{"formula": "W2GaC", "sg": "R3m", "case": "+1.2% biaxial strain in the (0001) plane", "xc": "PET-OMAD-S (machine-learned potential)", "remark": "without LO-TO splitting", "highest-frequency Γ mode without LO–TO splitting [cm^-1]": 688}
{"formula": "RuTiV2", "sg": "F-43m, No. 216", "case": "at 9 GPa", "xc": "PET-OMat-S (machine-learned potential)", "remark": "without LO-TO splitting", "highest-frequency Γ mode without LO–TO splitting [cm^-1]": 292}
{"formula": "PdAgNiSn2", "sg": "P3m1", "xc": "DFT (PBEsol)", "remark": "without LO-TO splitting", "highest-frequency Γ mode without LO–TO splitting [cm^-1]": 211}
{"formula": "CuRuY", "sg": "Imma, No. 74", "case": "+2% biaxial strain in (001), no Poisson relaxation", "xc": "r2SCAN meta-GGA", "remark": "without LO-TO splitting", "highest-frequency Γ mode without LO–TO splitting [cm^-1]": 227}
{"formula": "AuCa2ClO2", "sg": "R-3m, No. 166", "xc": "PET-MAD-S 1.6 (machine-learned potential)", "remark": "without LO-TO splitting", "highest-frequency Γ mode without LO–TO splitting [cm^-1]": 614}
{"formula": "Ca4I5P", "sg": "C2/m, No. 12", "xc": "HSE06 hybrid DFT", "remark": "without LO-TO splitting", "highest-frequency Γ mode without LO–TO splitting [cm^-1]": 268}
{"formula": "CrLiSe2", "sg": "R3m, No. 160", "xc": "r2SCAN meta-GGA", "remark": "without LO-TO splitting", "highest-frequency Γ mode without LO–TO splitting [cm^-1]": 407}
{"formula": "InNbO4 (indium niobate)", "sg": "I41md, No. 109", "xc": "r2SCAN meta-GGA", "remark": "without LO-TO splitting", "highest-frequency Γ mode without LO–TO splitting [cm^-1]": 810, "experimental value": "InNbO4 (P2/c): highest zone-centre phonon = 817 cm⁻¹ (powder, Raman spectroscopy)"}
{"formula": "InAlP2", "sg": "I-42d", "case": "-3% biaxial strain in the (001) plane", "xc": "HSE06 hybrid DFT", "remark": "without LO-TO splitting", "highest-frequency Γ mode without LO–TO splitting [cm^-1]": 464}
{"formula": "MoNbRhTa", "sg": "P4mm, No. 99", "xc": "PET-OMat-S (machine-learned potential)", "remark": "without LO-TO splitting", "highest-frequency Γ mode without LO–TO splitting [cm^-1]": 246}
{"formula": "InIrPd", "sg": "C2/m, No. 12", "xc": "DFT (PBEsol)", "remark": "without LO-TO splitting", "highest-frequency Γ mode without LO–TO splitting [cm^-1]": 202}
{"formula": "Al2PSb", "sg": "P3m1", "case": "+1.5% uniaxial strain along [11-20]", "xc": "DFT (PBEsol)", "remark": "without LO-TO splitting", "highest-frequency Γ mode without LO–TO splitting [cm^-1]": 409}
{"formula": "Al2As4Ga3P", "sg": "R3m, No. 160", "case": "ε_[11-20] = -1.6%, uniaxial", "xc": "HSE06 hybrid DFT", "remark": "without LO-TO splitting", "highest-frequency Γ mode without LO–TO splitting [cm^-1]": 392}
{"formula": "LaAlSeS", "sg": "Pm", "case": "+1.6% biaxial strain in the (001) plane", "xc": "r2SCAN meta-GGA", "remark": "without LO-TO splitting", "highest-frequency Γ mode without LO–TO splitting [cm^-1]": 324}
{"formula": "Zr3S4Te2", "sg": "P-3m1", "case": "-1% biaxial strain in the (0001) plane", "xc": "r²SCAN+rVV10", "remark": "without LO-TO splitting", "highest-frequency Γ mode without LO–TO splitting [cm^-1]": 330}
{"formula": "Ag2HISe", "sg": "P21/m, No. 11", "xc": "r2SCAN meta-GGA", "remark": "without LO-TO splitting", "highest-frequency Γ mode without LO–TO splitting [cm^-1]": 2344}
{"formula": "AsAuO2", "sg": "P21/m, No. 11", "case": "biaxial ε∥ = +0.8%, (001) plane", "xc": "DFT (PBEsol)", "remark": "without LO-TO splitting", "highest-frequency Γ mode without LO–TO splitting [cm^-1]": 635}
{"formula": "ZrMoSe3Te", "sg": "P3m1", "case": "+1% biaxial strain in the (0001) plane, other dimensions held", "xc": "rVV10", "remark": "without LO-TO splitting", "highest-frequency Γ mode without LO–TO splitting [cm^-1]": 300}
{"formula": "CrAuTe4", "sg": "P2/m", "xc": "r2SCAN meta-GGA", "remark": "not the ground state; without LO-TO splitting", "highest-frequency Γ mode without LO–TO splitting [cm^-1]": 231}
{"formula": "CdHg3ZnTe5", "sg": "Imm2", "case": "at 2 GPa", "xc": "PET-MAD-S 1.6 (machine-learned potential)", "remark": "without LO-TO splitting", "highest-frequency Γ mode without LO–TO splitting [cm^-1]": 182}
{"formula": "CsAuHgTe2", "sg": "Cmme", "xc": "r2SCAN meta-GGA", "remark": "without LO-TO splitting", "highest-frequency Γ mode without LO–TO splitting [cm^-1]": 193}
{"formula": "La3OSn", "sg": "Pm-3m, No. 221", "case": "biaxial ε∥ = -0.8%, (001) plane", "xc": "r2SCAN meta-GGA", "remark": "without LO-TO splitting", "highest-frequency Γ mode without LO–TO splitting [cm^-1]": 354}
{"formula": "Ti3Mo5", "sg": "Im-3m", "xc": "DFT (PBEsol)", "remark": "without LO-TO splitting", "highest-frequency Γ mode without LO–TO splitting [cm^-1]": 275}
{"formula": "ordered In0.5Al0.5N", "sg": "Pmm2, No. 25", "xc": "r2SCAN meta-GGA", "remark": "without LO-TO splitting", "highest-frequency Γ mode without LO–TO splitting [cm^-1]": 759}